| Crystal | Symmetry | System | Method | Remark | Result | measured |
|---|---|---|---|---|---|---|
| SiGe$_2$N$_4$ | I-42d | biaxial ε$_∥$ = -1.5%, (001) plane | DFT-PBEsol | - | a 6.630 Å; lattice parameter c 6.725 Å; crystallographic density D$_x$ 5.154 g/cm^3; average nearest-neighbour interatomic distance 1.768 Å; shortest bond length from N to its first coordination sphere 1.740 Å; distance from N to its farthest first-shell neighbor 1.843 Å | - |
| Sb$_2$Se$_2$Te | R-3m | - | r²SCAN+rVV10 | - | cell volume per atom 28.9 Å^3/atom | Sb2Se2Te (R3m): volume = 28.79 Å³/atom (diffraction) |
| CoBaGe | P2$_1$3 | - | DFT-PBE | - | a 6.597 Å | - |
| Al$_3$NiPt | P3m1 | biaxial ε$_∥$ = -1.5%, (11-20) plane | DFT-PBEsol | - | density of electronic states g(E) within roughly 0.2 eV on either side of the Fermi level 0.209 states/eV per atom; strain energy per atom 6.469 meV/atom; mean in-plane stress (negative in compression) -4.812 GPa | - |
| ScYSi$_2$O$_7$ | C2 | biaxial ε$_∥$ = +2%, (010) plane | GW (G0W0 from PBEsol) | - | calculated min. direct gap 7.271 eV | - |
| ordered GeS0.25Se0.25Te0.5 | - | two-dimensional crystal, biaxial in-plane strain ε = +3% | DFT-PBE | - | calculated E$_g$ 0.78 eV | - |
| K2CaC2O6 | R-3m | -1% biaxial strain in the (10-10) plane | DFT (LDA) | - | cell volume per atom 12.7 Å^3/atom | unstrained K2CaC2O6 (R-3m): volume = 13.83 Å³/atom (diffraction) |
| NiHfO3 | R-3 | - | DFT-PBE | without LO-TO splitting | maximum zone-center phonon frequency (no LO-TO splitting) 636 cm-1 | - |
| hafnium zirconate | P2$_1$/m | +2.4% biaxial (010) strain at constant perpendicular cell length | DFT-PBE | doubtful | strain energy per atom 12.96 meV/atom | - |
| Zn$_4$HgSe$_4$Te | Imm2 | biaxial ε$_∥$ = +2.4%, (001) plane | PBEsol+D3 | - | calculated min. direct gap 0.684 eV | - |
| AlGaNSb | R3m | pressure: 4 GPa | LAK | - | density of electronic states g(E) within roughly 0.2 eV on either side of the Fermi level 0.209 states/eV per atom | - |
| face-centered cubic nickel | - | - | DFT-r2SCAN | - | net spin moment 0.72 Bohr magnetons per atom | saturation moment per atom = 0.616 μB (fcc, ground state, T = 0) |
| AlIn$_5$P$_6$ | P-4m2 | pressure: 1.5 GPa | DFT-PBEsol | - | lowest zone-centre optic mode frequency (negative when imaginary) 46.43 cm-1 | - |
| ZnCdS$_2$ | P3m1 | biaxial ε$_∥$ = -1.5%, (0001) plane | DFT-PBE | - | strain perpendicular to the (0001) plane 1.039 % | - |
| Ti$_3$HfSi$_4$ | Pm | - | rev-vdW-DF2 | - | density of electronic states g(E) within roughly 0.2 eV on either side of the Fermi level 0.297 states/eV per atom | - |
| SrB6 | Pm-3m | -2.4% uniaxial strain along [110], other dimensions held | PET-OMAD-S (machine-learned potential) | - | lowest zone-centre optic mode frequency (negative when imaginary) 205.5 cm-1 | - |
| Ge5SiN8 | I-4 | +3% biaxial strain in the (001) plane, other dimensions held | HSE06@PBE | - | calculated E$_g$ 2.63 eV | - |
| LiYNCl | R3m | - | WC | - | calculated min. direct gap 3.407 eV | - |
| PtHgIn | P3m1 | -3.6% biaxial strain in the (0001) plane, other dimensions held | DFT-r2SCAN | - | density of electronic states g(E) within roughly 0.2 eV on either side of the Fermi level 0.360 states/eV per atom; strain energy per atom 42.76 meV/atom; mean in-plane stress (negative in compression) -9.435 GPa | - |
| GaAl$_3$Sb$_2$As$_2$ | Fmm2 | - | DFT-PBE | - | E$_f$ -0.27 eV/atom | - |
| Nb$_2$HfN$_3$ | I4/mmm | biaxial ε$_∥$ = +1.5%, (110) plane | MACE-MPA-0 (machine-learned potential) | - | cell volume per atom 11.6 Å^3/atom | - |
| tungsten(IV) selenide | - | freestanding sheet, under an in-plane biaxial strain of +1% | DFT-PBE | - | strain energy per atom 2.650 meV/atom; average in-plane stress σ$_{2D}$ (+ tensile, − compressive) 1.361 N/m | - |
| wurtzite aluminium antimonide | - | biaxial ε$_∥$ = +1%, (11-20) plane | DFT-PBEsol | - | cell volume per atom 29.5 Å^3/atom | unstrained AlSb (F-43m): volume = 28.86 Å³/atom (diffraction) |
| PdCo | P-6m2 | - | DFT-PBE | - | cell volume per atom 13.5 Å^3/atom | - |
| TaNbSb2O10 | Pm | +0.75% biaxial strain in the (100) plane | DFT-PBEsol | - | cell volume per atom 13.9 Å^3/atom | - |
| HfSnGe2O8 | Cmm2 | +1.2% biaxial strain in the (010) plane | mBJ | - | CBM effective mass 0.34 mₑ | - |
| Ge$_5$S$_3$Se$_7$ | P3m1 | - | optB88-vdW | without LO-TO splitting | maximum zone-center phonon frequency (no LO-TO splitting) 335 cm-1 | - |
| NaInCl4 | R-3m | at 1.5 GPa | HSE06@PBE | - | calculated min. direct gap 3.781 eV | - |
| CoPd2Si6 | I4/mmm | - | SCAN | - | density of electronic states g(E) within roughly 0.2 eV on either side of the Fermi level 0.217 states/eV per atom | - |
| beta-tin elemental silicon | I4$_1$/amd | +2% biaxial (001) strain at constant perpendicular cell length | DFT-PBEsol | - | density of electronic states g(E) within roughly 0.2 eV on either side of the Fermi level 0.369 states/eV per atom; mean Fermi velocity ⟨v$_F$⟩ 12.49 10⁵ m/s; strain energy per atom 9.372 meV/atom; mean in-plane stress (negative in compression) 4.937 GPa | - |
| CoIrNi | P3m1 | under +1.5% shear between [0001] and [11-20] | DFT-PBE | doubtful | net spin moment 0.00 Bohr magnetons per atom | - |
| FeMnBa$_2$O$_6$ | P4/mmm | - | DFT-r2SCAN | - | net spin moment 0.70 Bohr magnetons per atom | - |